## alpha-Ge3N4, -2% biaxial strain parallel to (0001)
LDA results
hole mass (harmonic mean over directions): 1.480 m_e

## Ag (Fm-3m)
PBEsol results
elastic constant C44: 53.55 GPa
Poisson's ratio (Hill average): 0.366
longitudinal speed of sound in a polycrystal: 3.929 km/s
transverse speed of sound in a polycrystal: 1.808 km/s
elastic Debye temperature: 237.5 K
experiment: C44 = 46.1 GPa (single crystal), Poisson's ratio = 0.37 (fcc, annealed), longitudinal speed of sound = 3600 m/s, or 3.6 km/s (typical value), transverse speed of sound = 1.59 km/s (293 K, isotropic solid), Debye temperature = 215 K (representative value)

## Rh
PBEsol results
elastic constant C44: 214.6 GPa
experiment: C44 = 184.1 GPa (single crystal, 300 K)

## Co2FePd (No. 99)
PBE results
lattice constant a: 2.636 Å
lattice constant c: 7.120 Å
density: 9.401 g/cm³
mean distance to the nearest neighbour: 2.503 Å

## SiSn (P63/mmc)
r2SCAN+D3(BJ)-ATM results
longitudinal speed of sound in a polycrystal: 4.441 km/s
transverse speed of sound in a polycrystal: 2.264 km/s
elastic Debye temperature: 268.7 K

## B5GaP6 (No. 8), +0.75% biaxial strain parallel to (001)
GFN1-xTB (tight binding) results
volume: 13.8 Å³/atom

## O6Pb2SnTi (No. 123)
PBE results
calculated smallest direct gap: 2.401 eV

## ordered Sn1.5Ge1.5N4 (No. 6)
PET-MAD-S 1.6 (machine-learned potential) results
energy of formation: 0.06 eV/atom

## ordered AlP0.8As0.2 (No. 82), -1% biaxial strain parallel to (001)
r2SCAN results
hole mass (harmonic mean over directions): 0.350 m_e
energy relative to the unstrained cell: 1.871 meV/atom
mean in-plane stress, positive in tension: -1.387 GPa

## AsSbSi2Te5 (No. 156), ordering with P3m1 symmetry, 10% of pairs unlike
rev-vdW-DF2 results
calculated band gap: 0.00 eV

## α-Sn (Fd-3m), at 6 GPa
GFN1-xTB (tight binding) results
remark: without LO-TO splitting
top optical phonon: 238 cm-1
experiment: Sn (alpha (diamond cubic), Fd-3m): highest zone-centre phonon = 196.7 cm⁻¹ (film, 300 K, Raman mapping)

## B6Th (No. 221), +0.8% biaxial strain parallel to (001)
r2SCAN results
volume: 10.1 Å³/atom
experiment: unstrained B6Th (Pm-3m): volume = 9.80 Å³/atom (diffraction)

## AlN3Sc2 (No. 71), +0.5% biaxial strain parallel to (001)
PW91 results
calculated band gap: 0.53 eV

## As2O6Sr (No. 162), keeping the CaAs2O6 lattice
PET-OMat-S (machine-learned potential) results
bulk modulus: 154 GPa

## LaNbSe4 (I41/a), -3% biaxial strain in the (001) plane, other dimensions held
PBE results
mean distance to the nearest neighbour: 2.510 Å
shortest distance from Nb to its first shell of neighbours: 2.406 Å
longest distance from Nb to its first shell of neighbours: 2.406 Å

## HgPbSe2 (No. 123)
vdW-DF2 results
volume: 30.7 Å³/atom

## ordered Ga0.125Al0.875N (No. 25), +1% [001] uniaxial strain
r2SCAN+D4 results
calculated smallest direct gap: 3.863 eV

## Cd3ZnSSe3 (Pm), +2.4% biaxial strain in the (001) plane
PET-OMat-S (machine-learned potential) results
volume: 28.0 Å³/atom

## BaLa2O6Zr (No. 14)
HSE06 results
calculated band gap: 3.76 eV

## cuprite Cu2O
PBE results
lattice constant a: 4.294 Å
density: 6.004 g/cm³
mean distance to the nearest neighbour: 1.859 Å
experiment: a = 4.27 Å (cuprite, 299 K), density = 6 g/cm³ (cubic)

## Cr2CsO6 (No. 227)
LDA results
net moment: 0.07 μB/atom

## AgLiTaNbO6 (R3)
PBE results
calculated band gap: 2.03 eV

## Zr3Ge3N8 (R3)
PBE results
remark: doubtful
hole mass (harmonic mean over directions): 1.361 m_e

## ThCr2Si2-type As2BaCo2 (No. 139), magnetic moments reversed on every other (001) plane
LDA results
net moment: 0.00 μB/atom

## CdMg4SSe4 (No. 44)
PBEsol results
hole mass (harmonic mean over directions): 0.517 m_e
shear modulus (Hill average): 15.48 GPa
Young's modulus (Hill average): 42.10 GPa
Poisson's ratio (Hill average): 0.360
longitudinal speed of sound in a polycrystal: 4.438 km/s

## Sn2SSe3 (P3m1), on the lattice of W2SSe3
optB86b-vdW results
density of states within about 0.2 eV of the Fermi level: 0.556 states/eV per atom

## BiFeO3 (No. 161), -0.5% biaxial strain parallel to (0001)
PBEsol results
remark: not the ground state
density of states within about 0.2 eV of the Fermi level: 0.583 states/eV per atom
spin polarisation near the Fermi level: -64.14 %
largest spin moment on one atom: 2.565 μB
energy relative to the unstrained cell: 0.463 meV/atom
mean in-plane stress, positive in tension: -1.348 GPa
experiment: unstrained BiFeO3 (perovskite, R3c): ordered moment = 3.7 μB (for Fe, neutron diffraction)

## O2Si (No. 15), -0.75% [100] uniaxial strain
Tersoff (force field) results
volume: 16.0 Å³/atom
experiment: unstrained O2Si (P3221): volume = 12.56 Å³/atom (diffraction)

## FeMn2Ni (No. 99), +1.5% [100] uniaxial strain
PBEsol results
remark: doubtful
net moment: 0.54 μB/atom

## Cl3Cr (No. 153)
rVV10 results
largest spin moment on one atom: 2.636 μB
experiment: ordered moment = 2.82 μB (for Cr, 4.2 K)

## La2Ni2I (P-6m2), -1.5% biaxial strain in the (11-20) plane
PBEsol results
strain normal to the (11-20) plane: 1.899 %

## As4I3P3, 2D sheet, +1% in-plane biaxial strain
PBE results
remark: doubtful
electron affinity: 5.01 eV